When In4P2AsSb [P-42m] is calculated with r²SCAN, the E_form is -0.31 eV atom⁻¹.

When LaMoO4 [C2/c] is calculated with MACE-MPA-0 (machine-learned potential), the Voigt–Reuss–Hill shear modulus is 39.23 GPa, the Hill Young's modulus E_H is 105.7 GPa, the ν (Hill average) is 0.347, the speed of sound (longitudinal, polycrystalline) is 5.365 km s⁻¹, the aggregate shear-wave velocity V_S is 2.595 km s⁻¹ and the Θ_D (elastic) is 358.6 K.

We ran PBEsol on LaPbO [P4/nmm] and found that its maximum zone-centre phonon frequency ω_max of the modelled cell is 489.6 cm-1.

When cadmium gallium selenide (CdGa2Se4) [P-42m] (lattice parameters set to ZnGa2Se4 values) is calculated with LDA, the wavenumber of the lowest-lying optical phonon at the Brillouin zone centre (negative if imaginary) is 57.81 cm-1.

We ran LDA on RuCu3Al4 [Cmmm] and found that its average DOS within approximately ±0.2 eV of the Fermi level is 0.332 states/eV per atom.

We ran r²SCAN on Cs2SeF2Br2Cl2 [Fmmm] and found that its directionally averaged hole effective mass (harmonic mean) is 2.260 m0 and its maximum zone-centre phonon frequency ω_max of the modelled cell is 448.7 cm-1.

When HfTiPt2W2 [Imm2] is calculated with r²SCAN, the wavenumber of the lowest-lying optical phonon at the Brillouin zone centre (negative if imaginary) is 17.43 cm-1.

When YRhBC [P4/nmm] is calculated with HSE06 (remark: without LO-TO splitting), the ω_max(Γ) is 1115 cm-1.

We ran r²SCAN on HfZn3 [Pm-3m] and found that its atomic volume is 16.0 Å3/atom.

When La2RhPd [P4/mmm] is calculated with HSE12s, the calculated bandgap energy is 0.00 eV.

In the lab, Bi2Pd (froodite, C2/m) shows a density of 11.5 g/cm³ (synthetic, measured). When Bi2Pd [Fm-3m] is calculated with r²SCAN, the lattice parameter a is 6.811 Å, the density ρ is 11.02 g cm⁻³ and the mean nearest-neighbour distance is 2.949 Å.

We ran r²SCAN on Hg4SSeTe2 [Amm2] and found that its density ρ is 7.695 g cm⁻³, its mean nearest-neighbour distance is 2.677 Å, its lattice parameter a is 4.477 Å, its b-axis length is 8.964 Å, its lattice parameter c is 12.57 Å and its avg. NN distance at the Hg site (4 neighbors) is 2.739 Å.

When BaLa3Zn2 [P4mm] is calculated with HSE06 (remark: without LO-TO splitting), the ω_max(Γ) is 125 cm-1.

We ran PBEsol on Sb2Te2SeS [P-1] (remark: without LO-TO splitting) and found that its ω_max(Γ) is 303 cm-1.

We ran r²SCAN on ordered Ba0.75Sr0.25 [P4/mmm] and found that its atomic volume is 62.7 Å3/atom.

We ran r²SCAN on ordered AlAs0.8Sb0.2 [I-4m2] and found that its atomic volume is 24.1 Å3/atom.

We ran r²SCAN on Ti3In [I4/mmm] and found that its atomic volume is 18.0 Å3/atom.

When β-YDS (+2% biaxial (001) strain at constant perpendicular cell length) is calculated with MGGAC, the calculated direct gap E_g,dir is 5.503 eV.

We ran HSE12s on Ge2MnSe4 [R-3m] (under an applied pressure of 1 GPa) and found that its magnetic moment is 0.56 μB/atom.

When RbHgGaF6 [P312] is calculated with PBEsol, the E_form is -2.32 eV atom⁻¹.

Experiment gives Hf0.5Ti0.5O2 (orthorhombic, Pbcn) an optical gap of 3.42 eV (film, as deposited, indirect allowed transition, XPS Hf:Ti 0.48:0.52, optical absorption). We ran SCAN on ordered Hf0.5Ti0.5O2 [I41md] (under uniaxial strain of +1.2% in the [001] direction) and found that its calculated bandgap energy is 2.81 eV.

When Zr4CuSnC2 [P-6m2] is calculated with r²SCAN, the E_form is -0.70 eV atom⁻¹.

In experiments on unstrained BaZrO3 (Pm-3m), the density is 6.26 g/cm³ (pycnometry). We ran r²SCAN on cubic BZO (under uniaxial strain of -2% in the [001] direction) and found that its density ρ is 6.247 g cm⁻³, its mean nearest-neighbour distance is 2.259 Å, its minimum first-shell distance around O is 2.061 Å, its longest O bond length in the first coordination shell is 2.112 Å and its mean lateral strain ε_lat is 0.438 %.

When Ba3Ti2O7 [Fmm2] (-2.25% uniaxial strain along [010], other dimensions held) is calculated with RS-DDH+SOC, the calculated direct gap E_g,dir is 4.333 eV.

We ran r²SCAN on SnSbAsO6 [P312] (remark: without LO-TO splitting) and found that its ω_max(Γ) is 682 cm-1.

We ran r2SCAN+D3(BJ) on ordered Hf0.5Ti0.5Se2 [P2/m] (under an applied pressure of 1 GPa) and found that its average DOS within approximately ±0.2 eV of the Fermi level is 0.102 states/eV per atom.

When FrGaTe2 [P63/mmc] is calculated with r²SCAN, the E_form is -0.54 eV atom⁻¹.

When HgCd3STe3 [P3m1] is calculated with r²SCAN, the calculated direct gap E_g,dir is 0.249 eV.

We ran r²SCAN on V2MoCo9 [P-3m1] and found that its E_form is 0.06 eV atom⁻¹.

When SrCaZn2Cl8 [I-4] is calculated with r2SCAN+D3(BJ)-ATM, the calculated bandgap energy is 5.20 eV.

In the lab, unstrained BaNiO3 (P63/mmc) shows a volume of 13.20 Å³/atom (diffraction). When 2H-barium nickelate [P63/mmc] ((0001) plane strained biaxially by +3%) is calculated with PBEsol, the atomic volume is 13.6 Å3/atom.

When ScGaAl2N4 [Pmm2] ((001) plane strained biaxially by +3%) is calculated with r²SCAN, the lattice parameter a is 3.293 Å, the b-axis length is 6.602 Å, the lattice parameter c is 4.357 Å, the density ρ is 3.938 g cm⁻³, the mean nearest-neighbour distance is 1.948 Å and the minimum first-shell distance around Al is 1.923 Å.